Simulation summary

According to DFT-LDA, NbRuCoGa [F-43m] has a calculated band gap of 0.00 eV.

According to HSE06 hybrid DFT, CmS2 [P21/m] ([001] axis strained uniaxially by -1.6%) has a calculated band gap of 0.00 eV.

According to r2SCAN meta-GGA, Al7Ba2Ir2Tl [P2/m] has a calculated band gap of 0.00 eV.

According to PBE0-1/3, Al2LuO6Y [P-3m1] has a calculated band gap of 6.84 eV.

According to HSE06 hybrid DFT, CdPbSeTe [P-4m2] has a calculated band gap of 1.23 eV.

At the HSE06 hybrid DFT level, silver aluminum sulfide [Pna21] ([001] axis strained uniaxially by -1.5%) shows a calculated band gap of 3.35 eV. As measured, unstrained AgAlS2 (I-42d) has a band gap of 3.13 eV (single crystal, room-temperature gap).

At the HSE06 hybrid DFT level, Se2Te2WZr [P-3m1] shows a calculated band gap of 0.00 eV.

According to HSE06 hybrid DFT, 87R-silicon carbide ([1-100] axis strained uniaxially by -1.5%) has a calculated band gap of 2.68 eV. Experiment gives unstrained SiC (hexagonal, P63mc) a band gap of 2.99 eV (indirect).